DFT results

DFT-PBE predicts that Ga2AsBi (space group P3m1) (uniaxial strain ∥ [1-100]: +2%) has a volume per atom of 28.8 Å³/atom.
DFT-PBEsol predicts that ScGaP2O8 (space group P-4) (ε_biax = +1% in the (001) plane) has a cell length a of 5.223 angstrom, a unit-cell parameter c of 7.673 angstrom, a density ρ of 2.417 g/cm³, a mean distance to the closest neighbouring atom of 1.599 angstrom, a minimum distance from Sc to its nearest neighbors of 1.953 angstrom and a largest Sc–ligand distance in the first coordination shell of 1.953 angstrom.
DFT-PBEsol predicts that GdScTe2 (space group R-3m) has a magnetic moment per atom of 1.69 μB/atom.
DFT-r2SCAN gives zircon ThGeO4 (-3% uniaxial deformation along [100], cell otherwise fixed) a calculated minimum vertical band gap of 4.878 eV.
DFT (LDA) predicts that a nanosheet of NbWS4 (in-plane εxx = εyy = +2%) has an electronic density of states near the Fermi level (within about 0.2 eV) of 0.420 states/eV per atom.
DFT-PBE predicts that ScCu2 (space group I4/mmm) has an electronic density of states near the Fermi level (within about 0.2 eV) of 0.390 states/eV per atom, an average Fermi velocity of 4.992 10⁵ m/s, a free-carrier plasma energy averaged over all directions of 4.587 eV, a ħω_p,ab of 4.778 eV, an ωp ∥ c of 4.179 eV and a direction-averaged ρλ of 13.68 10⁻¹⁶ Ω m².
LAK predicts that VNbMo2O10 (space group P4mm) (remark: doubtful) has an electronic density of states near the Fermi level (within about 0.4 eV) of 0.175 states/eV per atom.
DFT-PBEsol gives a sheet of CoTiO2Br2 (-2% uniaxial strain in its plane, at right angles to a shortest lattice vector) a cell length a of 3.423 angstrom, a lattice parameter b of 3.691 angstrom, a mean distance to the closest neighbouring atom of 2.120 angstrom, a geometric thickness (center to center of the outermost atoms) of 5.448 angstrom, a minimum distance from Br to its nearest neighbors of 2.373 angstrom and a largest Br–ligand distance in the first coordination shell of 2.601 angstrom.
GW (G0W0 from PBE) gives rock-salt BaO a calculated band-gap energy of 3.33 eV. In the lab, it shows a band gap of 4.2 eV (single crystal).
DFT-PBEsol predicts that MnTe (space group Cmcm) (uniaxial strain ∥ [010]: +2.4%) has a volume per atom of 20.8 Å³/atom. When unstrained MnTe (P63/mmc) is measured, the volume is 25.20 Å³/atom (diffraction).
DFT-PBE gives LaNbO4 (space group P-4m2) a hole effective mass mh* harmonically averaged over directions of 4.740 m0.
DFT (LDA) gives CdZn3Se3Te (space group Pmm2) a calculated band-gap energy of 0.47 eV.
PET-OMAD-S (machine-learned potential) gives Ba2AuSbTe4 (space group Pmmm) a volume per atom of 35.1 Å³/atom.
DFT-r2SCAN gives Li2F (space group P-3m1) a second-order elastic constant C33 of 102.8 GPa, a second-order elastic constant C44 of 4.09 GPa and a polycrystalline Poisson's ratio ν (Hill average) of 0.290.
DFT-PBE gives Rb2TaNbO6 (space group Pmm2) (remark: doubtful) a hole effective mass mh* harmonically averaged over directions of 1.589 m0.
SevenNet-0 (machine-learned potential) gives InGaAlN3 (space group Cm) (+3% uniaxial deformation along [100], cell otherwise fixed) a total energy per atom referenced to zero strain of 9.226 meV/atom and a uniaxial normal stress (compression negative) of 7.599 GPa.
DFT-PBEsol gives ordered In0.5Al0.5Sb (space group P3m1) (+1.5% uniaxial deformation along [11-20], cell otherwise fixed) a total energy per atom referenced to zero strain of 1.798 meV/atom and a uniaxial normal stress (compression negative) of 1.195 GPa.
DFT (LDA) predicts that In2Al3N5 (space group R-3m) (+1.2% biaxial strain in the (0001) plane) has an average electron effective mass of 0.32 m0.
PET-OMat-S (machine-learned potential) predicts that BaSrCoNiO5 (space group Pmmm) (at 8 GPa) has a volume per atom of 12.6 Å³/atom.
SevenNet-0 (machine-learned potential) predicts that In4SbAs2P (space group P-42m) (ε_biax = -1% in the (110) plane) has a volume per atom of 30.1 Å³/atom.
DFT-PBEsol gives InGaAl2N4 (space group Pm) a volume per atom of 11.9 Å³/atom.
DFT-PBE gives wurtzite AlN (space group P63mc) (at 3 GPa) a volume per atom of 10.5 Å³/atom. Experimentally, AlN (P63mc) at ambient pressure has a volume of 10.43 Å³/atom (diffraction).
DFT-PBEsol gives NaLi3H8N4 (space group I-4) a volume per atom of 8.8 Å³/atom.
DFT-PBE gives ScCd2 (space group Fd-3m) (keeping the ScAl2 lattice) a calculated band-gap energy of 0.00 eV.